Sc<sub>4</sub>Ag<sub>2</sub>InAl(10-10) in R-3m, 5.6 Å thick; DFT-r2SCAN; surface energy 1.34 J m⁻²
BaCaCdAsBi in Cmc2<sub>1</sub>; DFT-HSE06; calculated VBM–CBM gap 0.81 eV
Mn<sub>2</sub>SCl<sub>2</sub> in C2/m; DFT (LDA); largest atomic spin magnetic moment 4.395 μB
In<sub>7</sub>P<sub>5</sub>As<sub>2</sub> in P1, neutral In monovacancy (site 5 of 7), 28-atom host supercell, chemical potentials taken from the elemental phases; r²SCAN+SOC (remark: doubtful: it includes the strain energy of another functional's geometry); formation energy 4.39 eV
CaCuAl in P31m; HSE12s; average DOS within approximately ±0.4 eV of the Fermi level 0.410 states/eV per atom
LiCrGe2O6 in C2/c; DFT-HSE06; mean atomic volume 11.2 Å3/atom [observed: LiCrGe2O6 (P21/c): volume 10.79 Å³/atom (295 K, diffraction)]
Ca2MgAg4Al3 in P-4m2, Ga substituting for Mg, 1 in 4; DFT (LDA); average DOS within approximately ±0.4 eV of the Fermi level 0.518 states/eV per atom
Cs<sub>2</sub>Cd<sub>2</sub>SPo<sub>2</sub> in C2/m; DFT-PBEsol; K<sub>0</sub> 16 GPa